Simulation summary

At the r2SCAN level, Co8NbW2Ti (space group P3m1) (remark: doubtful) shows a magnetic moment of 1.14 μB per atom.
According to PBEsol, In2Mn3Re3C2 (space group P4mm) (ε_biax = +1% in the (110) plane, all other strains zero) (remark: not the ground state) has a magnetic moment of 0.73 μB per atom.
According to PBE, Pb2Ru3La (space group P6/mmm) (under an applied pressure of 1.5 GPa) has a magnetic moment of 0.12 μB per atom.
At the r2SCAN level, CuCdSn2O6 (space group R3) shows a magnetic moment of 0.10 μB per atom.
According to LDA, manganese(IV) oxide (space group I4_1/amd) (remark: not the ground state) has a magnetic moment of 1.00 μB per atom.
According to PBEsol, CoFeMn2 (space group P4/mmm) (-2% [001] uniaxial strain) has a magnetic moment of 1.74 μB per atom.
According to WC, Pd3Pt3CoMn (space group P-4m2) (lattice fixed to that of MnCoPt3Ni3) has a magnetic moment of 0.88 μB per atom.
According to PBE, Ni8CN (space group P4/mmm) has a magnetic moment of 0.16 μB per atom.
According to r2SCAN, CrZr2HfN4 (space group C2/m) has a magnetic moment of 0.29 μB per atom.
According to r2SCAN, La3Ti2CoO9 (space group P4/mmm) (at 16 GPa) has a magnetic moment of 0.08 μB per atom.
According to PBEsol, CrLuGe2 (space group Cmcm) has a magnetic moment of 0.43 μB per atom.
According to PBEsol, RhBaSrO4 (space group I4mm) (ε_biax = -1.2% in the (001) plane) (remark: doubtful) has a magnetic moment of 0.12 μB per atom.
At the PBEsol level, Fe2Pt (space group I4/mmm) shows a magnetic moment of 1.98 μB per atom.
At the PBE level, Fe5V12Zr2 (space group R-3m) shows a magnetic moment of 0.25 μB per atom.
At the PBE level, MnCdSSe (space group R3m) (remark: not the ground state) shows a magnetic moment of 1.25 μB per atom.
According to PBE, NiPd4Sr4P5 (space group Cmcm) has a magnetic moment of 0.00 μB per atom.
According to PBE, VTaS5 (space group I4mm) (lattice fixed to that of TaNbS5) has a magnetic moment of 0.10 μB per atom.
At the PBEsol level, NiAs-type chromium(II) telluride (remark: not the ground state) shows a magnetic moment of 0.00 μB per atom. When it is measured, the saturation moment per atom is 1.23 μB (NiAs type).
According to PBE, CoMnP (space group Pnma) (ε_biax = -2.25% in the (001) plane, all other strains zero) has a magnetic moment of 0.96 μB per atom. Experiment gives unstrained CoMnP (Pnma) a saturation moment per atom of 1.01 μB (powder, magnetization).
At the PBEsol level, cubic LaCoO3 (space group Pm-3m) (at 6 GPa) shows a magnetic moment of 0.27 μB per atom. In the lab, LaCoO3 (perovskite, pseudocubic) shows a saturation moment per atom of 0.7 μB (10 K, per Co, at 25 kOe in plane; epitaxial film, tensile-strained on SrTiO3/Si(100), SQUID magnetometry).
According to LDA, SnVSe4 (space group P-3m1) (+1.5% [11-20] uniaxial strain) has a magnetic moment of 0.18 μB per atom.
According to PW91, La2MnCoSi2 (space group P-4m2) has a magnetic moment of 0.16 μB per atom.
At the r2SCAN level, FeNi3 (space group C2/m) shows a magnetic moment of 1.25 μB per atom. Experimentally, FeNi3 (Cu3Au type, Pm-3m) has a saturation moment per atom of 1.2 μB (ordered, approximate).
According to WC, Fe3SSe2 (space group P6_3/mmc) has a magnetic moment of 1.15 μB per atom.